a test of r2SCAN's magnetic order (no splitting calculated) run on beta-Cu2P2O7 (C2/m) finished: HSE06 mean altermagnetic band splitting = 0.000 eV
r²SCAN run on HfPbF7 (P1, no. 1) finished: enthalpy of formation = -3.2 eV per atom
DD-r2SCANH with spin-orbit coupling run on BeCd4Se5 (I-4, no. 82) finished: E_g^dir − E_g (DD-r2SCANH) = 0.00 eV
r2SCAN+rVV10 run on YbBrF (P4/nmm) finished: mean atomic volume = 19 A^3/atom
r2SCAN+U run on TiFeCsO4 (R-3m, no. 166) finished: maximum local moment m_max = 3.69 μ_B, magnetization = 0.00 T, magnetic energy difference ΔE = E_other − E_FM (lowest-energy other order) = -129 meV per magnetic atom
HSE run on AcSI (P4/nmm, no. 129) finished: calculated min. direct gap = 3.82 eV
optB86b-vdW run on erbium(III) iodide (R-3, no. 148) finished: density = 5.57 g/cm³, energy relative to the most stable decomposition products = -210 meV per atom [experiment: density = 5.5 g/cm³ (hexagonal, 298 K)]
HSE run on AlKTe2 (C2/c, no. 15) finished: enthalpy of formation = -0.9 eV per atom
r2SCAN+U run on Fe7O9F3 (R3, no. 146) finished: mean atomic volume = 11 A^3/atom
r2SCAN+rVV10 run on CoLi2Cl4 (Cmmm, no. 65) finished: net spin moment = 0.0 μB/atom [experiment: saturation moment per atom = 0.34 μB (powder, in a saturating field, 2.5 K, SQUID magnetisation at 70 kOe)]
r²SCAN run on Li5InO4 (C2/m) finished: density = 3.90 g/cm³, energy relative to the most stable decomposition products = 5 meV per atom, cohesive energy = 4.13 eV per atom
r2SCAN+U run on Tc2Mo2Ba5O15 (P6_3/mmc, no. 194) finished: net spin moment = 0.0 μB/atom
r²SCAN run on Bi4BaK (F-43m, no. 216) finished: density = 7.72 g/cm³, energy relative to the most stable decomposition products = 40 meV per atom, cohesive energy = 2.54 eV per atom, electronic DOS g(E_F) = 0.39 per eV per atom
r2SCAN+rVV10 run on CsLiMn2Sb2 (I4mm) finished: enthalpy of formation = -0.5 eV per atom
HSE run on zinc phosphorus triselenide (R-3, no. 148) finished: calculated min. direct gap = 2.49 eV
r²SCAN run on IrNa4O4 (I4/m, no. 87) finished: net spin moment = 0.0 μB/atom